Calculated properties

- NaMg14V (space group P-6m2, No. 187), +1.6% biaxial strain in the (0001) plane: MACE-MPA-0 (machine-learned potential) atomic volume 23.4 Å³ per atom
- NaYF4 (space group R-3m), +1% uniaxial strain along [0001]: PBE atomic volume 14.4 Å³ per atom
- Sn2S3Se (space group Cm): LDA atomic volume 22.6 Å³ per atom
- ordered Zr0.5Ti0.5N (space group R-3m, No. 166): PBEsol atomic volume 10.6 Å³ per atom
- c-BAs: PBE atomic volume 13.9 Å³ per atom [measured: volume = 13.63 Å³/atom (diffraction)]
- NbWAs2P2 (space group Cm, No. 8): PET-OMat-S (machine-learned potential) atomic volume 16.9 Å³ per atom
- LaSb2FeO6 (space group R3, No. 146): PBEsol atomic volume 14.6 Å³ per atom
- ScNbO4 (space group Cmmm, No. 65): r²SCAN atomic volume 11.9 Å³ per atom
- Cd2AsI (space group R3m): PBE+D3(BJ) atomic volume 33.0 Å³ per atom
- GaAlNP (space group P3m1, No. 156), +3% uniaxial strain along [0001]: PBEsol atomic volume 15.3 Å³ per atom
- B2 TaRu: r²SCAN atomic volume 15.8 Å³ per atom [measured: volume = 16.19 Å³/atom (diffraction)]
- ordered Hf0.25Zr0.75Se2 (space group Cmmm, No. 65): r²SCAN atomic volume 23.6 Å³ per atom
- ZnSc2O4 (space group Fd-3m, No. 227): SevenNet-l3i5 (machine-learned potential) atomic volume 12.2 Å³ per atom
- Y2MnSe4 (space group P3m1, No. 156), at 1.5 GPa: MACE-MPA-0 (machine-learned potential) atomic volume 31.7 Å³ per atom
- CsKH6HfO6 (space group R3, No. 146): SCAN atomic volume 11.7 Å³ per atom
- ordered ZnS0.8Se0.2 (space group I-4m2, No. 119): PET-MAD-S 1.6 (machine-learned potential) atomic volume 20.2 Å³ per atom